First-principles data

- CuP in P1̄, no spin: r²SCAN+rVV10 volume 15.4 Å³/atom
- Nb₅Cr₂O₄ in I4/mmm: r2SCAN calculated band gap 0.00 eV
- MnBe4Al in F-43m, pH: 7: a Pourbaix diagram (r²SCAN, with tabulated energies of ions and oxides) driving force to decompose in water at pH 7 and 1.23 V 6.01 eV per atom, share of its atoms other than O and H that dissolve or leave as gas at pH 7 and 1.23 V 0.00 %, volume of the solids with oxygen that it turns into at pH 7 and 1.23 V, over its own 1.8
- CuPtSe2 in P3m1: r²SCAN+rVV10 volume 19.3 Å³/atom
- AlCrSi₂ in Cmcm: r2SCAN net magnetic moment 0.00 μB/atom
- FePd3Al4 in R3: r2SCAN net magnetic moment 0.00 μB/atom
- TiGaBiS₅ in P2₁/m: r²SCAN+rVV10 calculated band gap 0.53 eV
- Bi2FePdO6 in P-1: r²SCAN+U+rVV10 volume 13.9 Å³/atom
- HfSi₂N₄ in P2₁/c: r2SCAN volume 11.1 Å³/atom
- FeMo2O4 in I41/amd: r²SCAN+U formation energy -1.80 eV/atom
- GaScCu₂S₄ in I4̄: HSE06 calculated band gap 2.51 eV
- GaMn₃(110) surface in Pm3̄m: r2SCAN surface energy 1.67 J/m2
- MoSi3 in Pmma: r2SCAN net magnetic moment 0.00 μB/atom
- Ta₃TiBa₄O₁₂ in P4/mmm: r2SCAN largest atomic moment 0.65 μB, magnetisation 0.00 T, size of the spin polarisation at Fermi level 0.00 %, lead of parallel spins over the best other order -52 meV per magnetic atom
- VCr₂MnTe₆ in R3̄: r2SCAN formation energy -0.49 eV/atom
- AlTiAs₂ in Cmc2₁: r²SCAN+rVV10 net magnetic moment 0.00 μB/atom